Calculated properties

BaAl2Ti2O8 in P-3 was studied in GW (G0W0 from PBEsol), where its computed smallest valence-to-conduction band gap at the same k-point equals 6.841 eV.
Pb3SnSe4 in Cmmm was studied in MACE-MPA-0 (machine-learned potential), where its bulk elastic modulus equals 44 GPa.
Within PET-OMat-S (machine-learned potential), Al7P2As3Bi2 in R3m is found to have an E_f of -0.28 eV atom⁻¹.
Within DFT (PBEsol), MgZn2O3 in No. 119 ((110) plane strained biaxially by +1%) is found to have a computed smallest valence-to-conduction band gap at the same k-point of 1.317 eV. In the lab, MgZn2O3 (alloy, P63mc) shows a band gap of 3.99 eV (film, optical transmission).